[HSE06] triclinic Mn6SbO12 (#2): largest atomic magnetic moment = 3.33 Bohr magnetons, magnetization = 1.37 T, energy of the lowest non-ferromagnetic order relative to the ferromagnetic state = 6 meV per magnetic atom
[r2SCAN+rVV10] NiSe (R3m) (remark: the magnetic order is undecided): largest atomic magnetic moment = 0.42 Bohr magnetons, magnetization = 0.00 T, magnitude of the spin polarisation of the Fermi-level density of states = 0.00 %, energy of the lowest non-ferromagnetic order relative to the ferromagnetic state = -3 meV per magnetic atom
[HSE06] Li4Fe3AlO8 (R-3m): largest atomic magnetic moment = 4.02 Bohr magnetons, magnetization = 1.24 T
[r2SCAN+U] beta-VTeO4 (remark: the magnetic order is undecided): largest atomic magnetic moment = 0.70 Bohr magnetons, magnetization = 0.14 T, energy of the lowest non-ferromagnetic order relative to the ferromagnetic state = 0.0 meV per magnetic atom
[HSE06] Cu3Nb2O8 (P-1): largest atomic magnetic moment = 0.75 Bohr magnetons, magnetization = 0.00 T, energy of the lowest non-ferromagnetic order relative to the ferromagnetic state = -4 meV per magnetic atom; vs measured: ordered moment 0.69 μB (triclinic, polar helicoidal magnetic phase, powder, for Cu, 1.6 K)
[r2SCAN] EuIr2Si2 (I4/mmm) (remark: the magnetic order is undecided): largest atomic magnetic moment = 6.68 Bohr magnetons, magnetization = 0.00 T, magnitude of the spin polarisation of the Fermi-level density of states = 0.00 %, energy of the lowest non-ferromagnetic order relative to the ferromagnetic state = -1 meV per magnetic atom
[PBE0] orthorhombic Fe4O5 (#63) (remark: the magnetic order is undecided): largest atomic magnetic moment = 3.87 Bohr magnetons, magnetization = 0.59 T, energy of the lowest non-ferromagnetic order relative to the ferromagnetic state = -62 meV per magnetic atom
[r2SCAN+U] orthorhombic LiMnVO4 (#63): largest atomic magnetic moment = 4.19 Bohr magnetons, magnetization = 0.00 T, energy of the lowest non-ferromagnetic order relative to the ferromagnetic state = -10 meV per magnetic atom
[r2SCAN] cubic Sc12Co6Te (#204): largest atomic magnetic moment = 0.55 Bohr magnetons, magnetization = 0.03 T, magnitude of the spin polarisation of the Fermi-level density of states = 42 %, energy of the lowest non-ferromagnetic order relative to the ferromagnetic state = 6 meV per magnetic atom
[r2SCAN] rhombohedral FeAlO3 (#161): largest atomic magnetic moment = 3.77 Bohr magnetons, magnetization = 0.00 T, energy of the lowest non-ferromagnetic order relative to the ferromagnetic state = -213 meV per magnetic atom; vs measured: FeAlO3 (orthorhombic, Pna21): saturation moment per atom 0.08 μB (powder, approximate, spontaneous magnetization per Fe)
[r2SCAN] orthorhombic MgVO3 (#63) (remark: the magnetic order is undecided): largest atomic magnetic moment = 0.72 Bohr magnetons, magnetization = 0.17 T, energy of the lowest non-ferromagnetic order relative to the ferromagnetic state = 0.0 meV per magnetic atom
[r2SCAN] Eu2OsH6 (Fm-3m): largest atomic magnetic moment = 6.77 Bohr magnetons, magnetization = 1.55 T, energy of the lowest non-ferromagnetic order relative to the ferromagnetic state = 16 meV per magnetic atom
[r2SCAN] CrB-type ScGa (remark: the magnetic order is undecided): largest atomic magnetic moment = 0.10 Bohr magnetons, magnetization = 0.06 T, magnitude of the spin polarisation of the Fermi-level density of states = 24 %, energy of the lowest non-ferromagnetic order relative to the ferromagnetic state = 2 meV per magnetic atom
[HSE06] monoclinic NbV3O8 (#10) (remark: the magnetic order is undecided): largest atomic magnetic moment = 1.48 Bohr magnetons, magnetization = 0.37 T, energy of the lowest non-ferromagnetic order relative to the ferromagnetic state = 0.0 meV per magnetic atom
[r2SCAN] hexagonal ScFe6Sn6 (#191): largest atomic magnetic moment = 2.70 Bohr magnetons, magnetization = 0.00 T, magnitude of the spin polarisation of the Fermi-level density of states = 0.00 %, energy of the lowest non-ferromagnetic order relative to the ferromagnetic state = -11 meV per magnetic atom
[r2SCAN] Fe3Co (P4/mmm): largest atomic magnetic moment = 2.90 Bohr magnetons, magnetization = 2.50 T, magnitude of the spin polarisation of the Fermi-level density of states = 22 %; vs measured: Fe3Co (phase not stated): saturation magnetisation 2.504 T (298 K)
[HSE06] triclinic Ag2F5 (#2): largest atomic magnetic moment = 0.58 Bohr magnetons, magnetization = 0.00 T
[r2SCAN] GaRuO4 (Cmmm): largest atomic magnetic moment = 1.51 Bohr magnetons, magnetization = 0.00 T, magnitude of the spin polarisation of the Fermi-level density of states = 0.00 %, energy of the lowest non-ferromagnetic order relative to the ferromagnetic state = -31 meV per magnetic atom
[r2SCAN+rVV10] orthorhombic Ag2FeSnSe4 (#31): largest atomic magnetic moment = 3.31 Bohr magnetons, magnetization = 0.00 T, energy of the lowest non-ferromagnetic order relative to the ferromagnetic state = -12 meV per magnetic atom
[HSE06] triclinic V2Si4O11 (#2): largest atomic magnetic moment = 1.46 Bohr magnetons, magnetization = 0.23 T
[r2SCAN] hexagonal Li3V2Sb4 (#194): largest atomic magnetic moment = 1.81 Bohr magnetons, magnetization = 0.00 T, magnitude of the spin polarisation of the Fermi-level density of states = 0.00 %, energy of the lowest non-ferromagnetic order relative to the ferromagnetic state = -70 meV per magnetic atom
[r2SCAN] hexagonal Zr3Ti2Si3 (#193): largest atomic magnetic moment = 0.27 Bohr magnetons, magnetization = 0.00 T, magnitude of the spin polarisation of the Fermi-level density of states = 0.00 %, energy of the lowest non-ferromagnetic order relative to the ferromagnetic state = -5 meV per magnetic atom
[r2SCAN+U] orthorhombic Mg11Mn2O13 (#71): largest atomic magnetic moment = 4.15 Bohr magnetons, magnetization = 0.00 T, energy of the lowest non-ferromagnetic order relative to the ferromagnetic state = -51 meV per magnetic atom
[r2SCAN] orthorhombic Sc3Co2Ge3 (#63): largest atomic magnetic moment = 1.07 Bohr magnetons, magnetization = 0.00 T, magnitude of the spin polarisation of the Fermi-level density of states = 0.00 %, energy of the lowest non-ferromagnetic order relative to the ferromagnetic state = -7 meV per magnetic atom